Computed values

Calculations on the (11-20) ordered Cd0.8Zn0.2Se0.4Te0.6 surface [R3m] (4.4 Å film) with PBEsol yield an ionization potential of 5.5 eV.

With PBEsol, we obtain for the (110) ordered MgSe0.5Te0.5 surface [I-42d] (4.4 Å film) an ionization potential of 6.2 eV.

Measurements on undoped CdSiAs2 (I-42d) find a band gap of 1.6 eV. Calculations on Ca substituting for Cd in chalcopyrite CdSiAs2 [I-42d] (1 in 8) with r2SCAN+D3(BJ) yield a theoretical maximum gap around the Fermi energy of 1.218 eV and a theoretical E_LUMO − E_HOMO of 1.218 eV.

With r2SCAN+SOC, we obtain for Sr2MgPd3Ge4 [P-4m2] a N(E) within ~0.4 eV of E_F of 0.456 states/eV per atom.

With PBEsol, we obtain for ZnCd4SeSTe3 [Cm] (remark: doubtful: the gap is so narrow that the bands may be inverted) a conduction-band effective mass of 0.05 m₀.

Calculations on a 2D slab of Ta2Te3 [P21/m] (1 layer) with LDA yield a work function φ of 4.5 eV.

Calculations on a neutral Zr vacancy in ZrRhNiIn [F-43m] (32-atom cell) with optB88-vdW yield a N(E) within ~0.4 eV of E_F of 0.781 states/eV per atom.

Calculations on a neutral Ga vacancy defect in In2GaN3 [C2221] (24-atom cell) with WC yield a total spin moment per cell of 2.991 μB and a maximum spin magnetic moment on a single atom of 0.758 μB.

Calculations on a sheet of ZrSe2 [R-3m] (1 layer) with r2SCAN+D3(BJ) yield a m_h* (harmonic average over directions) of 0.201 m₀.

Calculations on a Ni atom occupying an Ag lattice site in CsAgO [I4/mmm] (1 in 12) with HSE12 yield a theoretical maximum gap around the Fermi energy of 2.432 eV, a theoretical E_LUMO − E_HOMO of 2.432 eV, a total spin moment per cell of 1 μB and a maximum spin magnetic moment on a single atom of 1.006 μB.

Calculations on an Au atom occupying a Fe lattice site in B2 FeAl (1 in 16) with r2SCAN (remark: doubtful: the cells may be in different spin or electronic states, so their differences needn't come from the stated change) yield a ΔE_sub of -1.5 eV.

Calculations on a Ta atom occupying a Ti lattice site (site 3 of 5) in Ti5Pd2NiSi8 [Pm] (20% Ta) with PBEsol yield a N(E) within ~0.4 eV of E_F of 0.491 states/eV per atom.

Calculations on the (010) Ga2Ge2O7 surface [C2/m] (12.8 Å film) with r2SCAN yield a theoretical band gap of 3.3 eV.

With rev-vdW-DF2, we obtain for SrCa2Zn2 [Cmmm] a N(E) within ~0.2 eV of E_F of 0.808 states/eV per atom.

Calculations on Cl substituting for O (site 3 of 5) in ZnMoO4 [C2/m] (1 in 16) with r2SCAN yield a total spin moment per cell of 1 μB.

With r2SCAN, we obtain for a Ta atom occupying a Nb lattice site (next to 5 Nb and 3 W) in Nb4W3 [R-3m] (1 in 16) (remark: doubtful) a cell parameter along the c axis of 19.65 Å.

Calculations on a (11-20)-oriented film of Ba6Pd2Zn (about 8 Å thick (on the ordered crystal's own axes), with Ca for the outermost Ba) with PBEsol yield a work function φ of 2.6 eV.

Calculations on a Cl atom occupying a S lattice site (site 2 of 4) in wurtzite-kesterite Ag2ZnSiS4 (1 in 16) with PBEsol yield a ΔE_sub of 1.5 eV.

With HSE06, we obtain for the (100) surface of Mg5Zn4 [I4/mmm] (13.1 Å film) a work function φ of 3.6 eV.

With r2SCAN+rVV10, we obtain for a neutral Br vacancy defect (site 3 of 4) in MoBr3 [Pmmn] (32-atom cell) a total spin moment per cell of 0.993 μB and a maximum spin magnetic moment on a single atom of 2.217 μB.

Calculations on a neutral S-on-Se antisite (site 3 of 5) in Pb5SnSSe5 [P1] (36-atom cell, from the pure elements) with rSCAN (remark: doubtful: it includes the strain energy of another functional's geometry) yield a formation energy of 0.0 eV.

Calculations on the (110) La3NPBi surface [P21/m] (7.7 Å film) with r2SCAN yield a theoretical band gap of 0.7 eV.

Calculations on neutral interstitial O in Ba3LaRu2O9 [P63/mmc] (30-atom cell) with PBEsol yield a N(E) within ~0.4 eV of E_F of 0.365 states/eV per atom, a spin polarization P close to the Fermi level of -47.75 %, a total spin moment per cell of 5.998 μB and a maximum spin magnetic moment on a single atom of 0.888 μB.

Calculations on the (101) surface of Co4Pt5Cu [P4/mmm] (10.6 Å film) with PBEsol yield a N(E) within ~0.2 eV of E_F of 1.079 states/eV per atom, a spin polarization P close to the Fermi level of -56.14 % and a maximum spin magnetic moment on a single atom of 2.048 μB.

Calculations on PdNi5 [P-3m1] with PBEsol yield a N(E) within ~0.4 eV of E_F of 1.503 states/eV per atom, a spin polarization P close to the Fermi level of -64.55 %, a Voigt–Reuss–Hill shear modulus of 97.74 GPa, a polycrystalline Young's modulus (Hill) of 255.6 GPa, a second-order elastic constant C11 of 375.8 GPa and a second-order elastic constant C12 of 157.2 GPa.

Calculations on a Si atom occupying an Al lattice site in ZrNbAlC [P-3m1] (1 in 8) with PET-MAD-S 1.6 (machine-learned potential) yield a ΔE_sub of -0.2 eV.

Calculations on the (101) surface of Ti4Ru5Al [P4/mmm] (11.9 Å film) with HSE06 yield a theoretical band gap of 0.0 eV.

Calculations on a 2D slab of NbSn2S6 [C2/m] (2 layers) with r2SCAN+D3(BJ) yield a N(E) within ~0.2 eV of E_F of 0.215 states/eV per atom.

With HSE06, we obtain for neutral Te on the Se site in YAgSeTe [Cmm2] (32-atom cell, from the pure elements) (remark: doubtful: it includes the strain energy of another functional's geometry) a formation energy of 0.7 eV.

With HSE06, we obtain for the (100) Y2S2Se surface [Immm] (12.0 Å film) a mean nearest-neighbour distance of 2.638 Å, a geometric slab thickness excluding atomic radii of 10.31 Å and a closest atom–atom distance of 2.514 Å.

With PET-OMat-S (machine-learned potential), we obtain for a Sn atom occupying an Al lattice site in ZnAl2Se4 [I-42m] (1 in 10) a ΔE_sub of 1.8 eV.

Calculations on ordered ZnAl0.5Ga1.5Se2S2 [P222] with SevenNet-l3i5 (machine-learned potential) yield a Voigt–Reuss–Hill shear modulus of 24.53 GPa, a polycrystalline Young's modulus (Hill) of 62.44 GPa, a frequency of the highest optical mode at Γ in the computed cell of 410.2 1/cm, an enthalpy of mixing ΔH_mix from the P-42m end members ZnGa2Se2S2 and ZnAl2Se2S2 of -9.397 meV atom⁻¹, a ν (Hill average) of 0.273 and a speed of sound (longitudinal, polycrystalline) of 4.335 km s⁻¹.